Computed values

| Compound | Space group | Case | experiment | Theory | Mean atomic volume [Å^3/atom] |
|---|---|---|---|---|---|
| CdS3Se3Zn5 | #156 | - | - | PET-OMat-S (machine-learned potential) | 22.9 |
| C2Hf3 | #160 | - | - | PBEsol | 14.6 |
| B2Co2La | #139 | - | - | HSE06 | 13.0 |
| CaF4Sr | #123 | 1 + 1 superlattice | - | r2SCAN | 14.8 |
| Ru4Ti3W | #47 | - | - | PBEsol | 14.3 |
| Cd2PbS2Se2 | #42 | - | - | PBEsol | 27.4 |
| SZr2 | #194 | +1.5% uniaxial strain along [0001] | - | HSEsol | 19.8 |
| CdPb4Te5 | #87 | - | - | BEEF-vdW | 35.2 |
| wurtzite BeO | - | - | volume 6.90 Å³/atom (diffraction) | r2SCAN-L | 6.9 |
| CuGaMg2S4 | #82 | - | - | PBEsol | 20.3 |
| Ag2F6RbRh | #148 | - | - | PET-MAD-S 1.6+D3(BJ) (machine-learned potential) | 16.2 |
| SrCdC2N4 | R-3m | 1 + 1 superlattice | - | PET-OMat-S (machine-learned potential) | 15.6 |
| InAlN2 | P3m1 | at 2 GPa | - | PBEsol+D3 | 12.6 |
| Nb8Pd | #139 | - | - | PBEsol | 17.2 |
| OsV | #221 | - | - | PET-OMat-S (machine-learned potential) | 13.8 |
| Ag2Cu3Sr | #191 | - | - | SevenNet-0 (machine-learned potential) | 18.8 |